monoclinic Al1 As1 Ru2 (space group P2_1) was studied in HSE06, where its calculated energy gap equals 0.55 eV.
Within r²SCAN, monoclinic ordered OsGe0.25Si1.75 (space group Cc) is found to have a calculated energy gap of 0.77 eV.
Within HSE06, rhombohedral Al2 Mg1 O4 (space group R-3m) is found to have a calculated energy gap of 4.24 eV.
Within HSE06, trigonal B9 Mg2 N9 Na4 Se16 Sn6 (space group P3m1) is found to have a calculated energy gap of 1.03 eV.
Within HSEsol, triclinic Be1 Cu12 Hg5 S6 Se18 Sn6 (space group P1) is found to have a calculated energy gap of 0.56 eV.
monoclinic ordered CaMgSe0.5S1.5 (space group P2/c) was studied in HSE06, where its calculated energy gap equals 3.55 eV.
monoclinic La2 O7 Si2 (space group C2/m) was studied in DD-RSH-CAM with spin-orbit coupling, where its calculated energy gap equals 8.13 eV.
Within HSE06, tetragonal Cd2 F1 N1 (space group I4_1/amd) is found to have a calculated energy gap of 0.00 eV. When Cd2 F1 N1 (alloy, Fm-3m) is measured, the optical gap is 2.48 eV (298 K, UV-vis diffuse reflectance).